Calculated properties

Task: estimate the HSE06 hybrid DFT result for tetragonal SrMgAl (space group P4/nmm, No. 129).
Answer: bulk modulus 32 GPa

Task: estimate the DFT (PBEsol) result for monoclinic Sn$_3$Ge$_3$S$_2$Te$_4$ (space group Cm, No. 8).
Answer: bulk modulus 39 GPa

Task: estimate the DFT-LDA result for trigonal MgLaAuP$_2$ (space group P3m1, No. 156).
Answer: bulk modulus 91 GPa

Task: estimate the B3LYP result for rhombohedral HgCd$_3$S$_3$Se (space group R3m, No. 160).
Answer: bulk modulus 50 GPa

Q: What does DFT (PBEsol) give for cubic SrMg$_4$Sc (space group F$\bar{4}$3m, No. 216)?
A: The bulk modulus is 36 GPa.

Task: estimate the DFT (PBEsol) result for rhombohedral Ga$_4$AlSb$_2$As$_3$ (space group R3m, No. 160).
Answer: bulk modulus 60 GPa

Q: What does MACE-MPA-0 (machine-learned potential) give for hexagonal ordered PdIn$_{0.5}$Al$_{0.5}$ (space group P6$_3$/mmc, No. 194)?
A: The bulk modulus is 106 GPa.

Task: estimate the HSE06 hybrid DFT result for Zr2WAu (space group Fm-3m).
Answer: bulk modulus 164 GPa

Q: What does DFT (PBEsol) give for hexagonal PdWP$_2$ (space group P6$_3$/mmc, No. 194)?
A: The bulk modulus is 200 GPa.

Q: What does DFT (PBEsol) give for monoclinic MnRh$_2$ (space group C2/m, No. 12) (remark: not the ground state)?
A: The bulk modulus is 212 GPa.

Q: What does DFT (PBEsol) give for hexagonal Zr$_2$PdN (space group P6$_3$/mmc, No. 194)?
A: The bulk modulus is 177 GPa.

Q: What does DFT (PBEsol) give for monoclinic Al$_2$Si$_2$S$_5$O (space group Cm, No. 8)?
A: The bulk modulus is 80 GPa.

Q: What does DFT-LDA give for trigonal HfSnS$_2$Te$_2$ (space group P$\bar{3}$m1, No. 164)?
A: The bulk modulus is 44 GPa.

Task: estimate the PET-OMat-S (machine-learned potential) result for tetragonal BaAgIn$_6$ (space group P4/mmm, No. 123).
Answer: bulk modulus 36 GPa

Q: What does MACE-MPA-0+D3(BJ) (machine-learned potential) give for La4Se3S3 (space group Pmc21)?
A: The bulk modulus is 66 GPa.

Task: estimate the DFT (PBEsol) result for Ba2CaSe3 (space group P-3m1).
Answer: bulk modulus 43 GPa

In experiments on ZnO (Fm-3m), the bulk modulus is 202.5 GPa (powder, 300 K, high-pressure X-ray diffraction).
Task: estimate the PET-OMAD-S (machine-learned potential) result for B1 ZnO.
Answer: bulk modulus 172 GPa

Task: estimate the r2SCAN meta-GGA result for orthorhombic CdSnBiSb (space group I2$_1$2$_1$2$_1$, No. 24).
Answer: bulk modulus 39 GPa

Task: estimate the r2SCAN meta-GGA result for triclinic PbCd$_5$Te$_3$S$_3$ (space group P1, No. 1).
Answer: bulk modulus 43 GPa

Task: estimate the DFT (PBEsol) result for cubic TiAuCuZn (space group F$\bar{4}$3m, No. 216).
Answer: bulk modulus 153 GPa

Task: estimate the DFT (PBEsol) result for tetragonal RuTiAl (space group I4mm, No. 107).
Answer: bulk modulus 175 GPa

Q: What does DFT (PBEsol) give for IrGaAl2 (space group Cmcm)?
A: The bulk modulus is 139 GPa.

Q: What does MACE-MPA-0+D3(BJ) (machine-learned potential) give for AgCoSeS (space group Cm)?
A: The bulk modulus is 68 GPa.

Task: estimate the HSE06 hybrid DFT result for InYSn2 (space group P4/mmm).
Answer: bulk modulus 61 GPa